Computed values

Li3AsSe3S (Cm), on the lattice of Li3SbSe3S
functional: HSE06
lowest ω_opt(Γ) (< 0 if imaginary): 67.54 cm^-1

Ir2 Ni1 Ta1 (P4/mmm)
functional: r²SCAN-L
density of states within about 0.2 eV of the Fermi energy: 0.818 states/eV per atom
mean magnitude of the group velocity on the Fermi surface: 2.796 10⁵ m/s

Ba1 Ca2 Sr2 Te5 (C2/m)
functional: PBEsol+D3
remark: doubtful
me*: 0.30 m₀

Ir6 Ru1 Ti1 (P4/mmm)
functional: MACE-MPA-0 (machine-learned potential)
formation energy per atom: -0.4 eV per atom

Ru1 Zr4 (I4/m)
functional: r²SCAN
remark: without LO-TO splitting
top zone-centre optical mode: 208 cm^-1

Ca1 O4 Te1 (P2/c)
functional: AM05
me*: 0.51 m₀

Ba1 Ni4 Si4 Sr3 (I4mm)
functional: MACE-MPA-0 (machine-learned potential)
speed of sound (shear waves, polycrystal): 2.217 km s⁻¹
elastic-constant Debye temperature TD: 255.8 K

Ca1 O1 (P6_3/mmc), -0.75% equibiaxial strain in (0001)
functional: HISS
calculated bandgap: 5.7 eV
expt.: unstrained Ca1 O1 (Fm-3m): band gap 7.0 eV

Br6 In2 Rb1 Y1 (R3)
functional: r²SCAN
harmonic mean of the directional hole effective masses: 1.449 m₀
elastic stiffness c11: 19.60 GPa
elastic stiffness c12: 17.53 GPa
elastic stiffness c13: 9.50 GPa
elastic stiffness c33: 9.24 GPa

As1 Ba1 Fe1 O6 (P312), same cell size and shape as BaRuAsO6
functional: MACE-MPA-0 (machine-learned potential)
lowest ω_opt(Γ) (< 0 if imaginary): 80.39 cm^-1

Co1 Cu2 In2 (P3m1), at a pressure of 4 GPa
functional: PET-OMat-S (machine-learned potential)
volume: 16 A^3/atom

F1 Mg1 O2 Sb1 (P2_1/m)
functional: LDA
volume: 13 A^3/atom

F1 I3 (Cmc2_1)
functional: r²SCAN+D3(BJ)
formation energy per atom: -0.7 eV per atom

MoV2TaC4 (R3m)
functional: r²SCAN+SOC
volume: 10 A^3/atom

I2 O4 Pb3 Te1 (Amm2)
functional: HSE06
calculated lowest direct bandgap: 2.964 eV

RbKAu2SeS (Amm2), +1% biaxial strain in the (001) plane
functional: SCAN+rVV10
strain energy Es: 0.515 meV per atom
mean biaxial stress (tension positive): 0.319 GPa

MgCdSi2S6 (R3)
functional: r²SCAN+D3(BJ)-ATM
remark: doubtful: it includes the strain energy of another functional's geometry
formation energy per atom: -0.9 eV per atom

Au2 In1 Mg3 (P4/mmm)
functional: SG4
lowest ω_opt(Γ) (< 0 if imaginary): 54.73 cm^-1

F2 La2 S1 Se1 (Imm2)
functional: PET-MAD-S 1.6 (machine-learned potential)
mixing enthalpy with respect to P-6m2 LaSF and P-6m2 LaSeF: 7.044 meV per atom

Ba3 Zn1 (P4/mmm)
functional: AM05
calculated bandgap: 0.0 eV

Ag1 Au1 Cl6 (R-3)
functional: HSE06
lowest ω_opt(Γ) (< 0 if imaginary): 54.20 cm^-1

Co4 Ge4 Lu1 Sr1 (Cmmm)
functional: PET-OMat-S (machine-learned potential)
formation energy per atom: -0.5 eV per atom

Ge1 Y1 Zr1 (P4/nmm)
functional: HSE06
volume: 23 A^3/atom

Ga1 Hf2 P1 (P6_3/mmc)
functional: PBEsol
remark: without LO-TO splitting
top zone-centre optical mode: 401 cm^-1